First-principles data

revPBE run on magnetite (Fe3O4) (space group Fd-3m) finished: longitudinal elastic wave velocity = 6.70 km s⁻¹, shear sound velocity = 3.19 km s⁻¹, Debye temperature = 482 K; vs experiment: longitudinal speed of sound = 7.38 km/s (magnetite), transverse speed of sound = 3407 m/s (magnetite, inverse spinel, single crystal, isotropic aggregate average from single-crystal constants, GHz ultrasonic interferometry), Debye temperature = 314 K (300 to 800 K, effective value for Fe on octahedral B site only, from recoil-free fraction, Mössbauer line areas)
r2SCAN+D4 run on hexagonal Ge3Sc5 (space group P6_3/mcm) finished: average volume per atom = 19.9 Å³ per atom
GGA-PBE run on joegoldsteinite (Cr2MnS4) finished: unit-cell edge length a = 10.043 Å; vs experiment: a = 10.07 Å (spinel)
PET-OMat (a learned potential that was trained on PBE), at its own relaxed structure and not DFT's run on α-BLiO2 finished: formation enthalpy = -2.40 eV atom⁻¹; vs experiment: formation enthalpy = -1032.2 kJ/mol, or -2.6745 eV/atom (298.15 K)
LDA run on hcp Re (space group P63/mmc) finished: unit-cell edge length a = 2.737 Å, cell parameter along the c axis = 4.417 Å; vs experiment: a = 2.761, c = 4.458 Å (hcp, 298 K, average of several determinations)
B3LYP run on fluorite-type Cl2Sr finished: theoretical VBM–CBM gap = 6.74 eV; vs experiment: band gap = 7.5 eV
RPBE run on TiFe (space group Pm-3m) finished: longitudinal elastic wave velocity = 6.89 km s⁻¹, shear sound velocity = 3.84 km s⁻¹, Debye temperature = 534 K; vs experiment: Debye temperature = 529 K (CsCl type, Mossbauer lattice temperature from 78-295 K slope, bare Fe atom mass assumed, 57Fe Mossbauer recoil-free fraction)
rVV10 run on monoclinic Li2O3Zr (space group C2/c) finished: unit-cell edge length a = 5.422 Å, lattice parameter b = 9.109 Å, cell parameter along the c axis = 5.451 Å, ∠(a, c) = 112.14 °; vs experiment: a = 5.427, b = 9.031, c = 5.423 Å (powder X-ray diffraction, on the paper's own axes)
B3LYP run on spodumene (AlLiO6Si2) finished: unit-cell edge length a = 9.596 Å, lattice parameter b = 8.445 Å, cell parameter along the c axis = 5.252 Å, ∠(a, c) = 110.89 °; vs experiment: a = 9.465, b = 8.393, c = 5.219 Å (single crystal, single-crystal XRD at ambient pressure, on the paper's own axes)
optB88-vdW, Reuss's bound, as under hydrostatic pressure run on tetragonal B4Li2O7 (space group I4_1cd) finished: incompressibility = 39 GPa
GGA-PBEsol run on B1 CaSe finished: incompressibility = 52 GPa; vs experiment: bulk modulus = 51 GPa (equation of state)
PET-OMATPES (a learned potential that was trained on r2SCAN), at its own relaxed structure and not DFT's run on cubic Laves phase GdRh2 finished: average volume per atom = 17.8 Å³ per atom